kesterite Cu₂CdGeSe₄ | vdW-DF-C09 | V/N: 23.2 Å^3/atom
2H-NbS2 (space group P63/mmc), +1% uniaxial strain along [11-20] | HSE06+D3(BJ) | frequency of the lowest Γ-point optical mode (negative values denote imaginary frequencies): 44.80 cm⁻¹
Ga₃VO₇ (space group R3m) | r2SCAN+rVV10 | V/N: 11.8 Å^3/atom
TaTiCrRu (space group P4mm) | r2SCAN+rVV10 | net spin moment: 0.19 μB/atom
AlGeTe3 (space group P-31m) | r2SCAN+rVV10 | calculated VBM–CBM gap: 1.36 eV
AlGaN₂ (space group R3m), -1.6% biaxial strain in the (0001) plane | vdW-DF-C09 | ΔE vs. the undeformed cell: 8.287 meV per atom | mean in-plane normal stress in the tension-positive convention: -7.581 GPa
ZrTiHfN3 (space group Imm2), on the lattice of ZrTiNbN3 | DFT (r2SCAN) | resistivity ρ at 300 K: 22.0 μΩ·cm
InBiTe2 (space group R3m) | DFT-PBEsol | GH: 15.44 GPa | Hill Young's modulus EH: 39.80 GPa | elastic modulus C11: 45.52 GPa | elastic modulus C12: 19.63 GPa | elastic modulus C13: 24.00 GPa | elastic modulus C33: 60.14 GPa
YBiV₂O₈ (space group I4̄m2) | OFR2 | V/N: 13.7 Å^3/atom
Hg₇S₂Se₃Te₂ (space group R3m), on the lattice of Cd7S2Se3Te2 | PET-OMAD-S (machine-learned potential) | frequency of the lowest Γ-point optical mode (negative values denote imaginary frequencies): 10.26 cm⁻¹
WO₂F₂ (space group Pmc2₁) | DFT (LDA) | calculated VBM–CBM gap: 1.93 eV
Ca4GaSn (space group P4/mmm) | PET-MAD-S 1.6 (machine-learned potential) | elastic modulus C44: 11.80 GPa | Hill-averaged Poisson ratio: 0.269 | aggregate compressional wave velocity VP: 4.160 km s⁻¹ | vt (polycrystal): 2.339 km s⁻¹ | Debye temperature from elastic constants: 237.2 K
PbFeO₃ (space group Pm3̄m) | DFT (r2SCAN) | mean density of states in a window of roughly ±0.2 eV centred on EF: 0.163 states/eV per atom | spin polarization near the Fermi level: 32.32 % | largest atomic spin magnetic moment: 3.309 Bohr magnetons; vs experiment: PbFeO3 (charge-ordered orthorhombic perovskite superstructure, Cmcm): ordered moment = 3.8 μB (for Fe, 2 K, neutron powder diffraction)
Nb3B4 (space group Immm) | hybrid DFT (HSE06) | V/N: 10.3 Å^3/atom; vs experiment: volume = 10.97 Å³/atom (diffraction)
LiSnAs (space group R-3m), -1% biaxial strain in the (10-10) plane | PET-OMAD-S (machine-learned potential) (remark: without LO-TO splitting) | top zone-centre optical mode: 339 cm⁻¹
SrAu₃ (space group R3̄m) | DFT-PBEsol | mean density of states in a window of roughly ±0.2 eV centred on EF: 0.329 states/eV per atom | Fermi velocity averaged over the Fermi surface: 7.808 10⁵ m/s | GH: 21.57 GPa | Hill Young's modulus EH: 57.91 GPa | elastic modulus C11: 136.7 GPa | elastic modulus C12: 76.43 GPa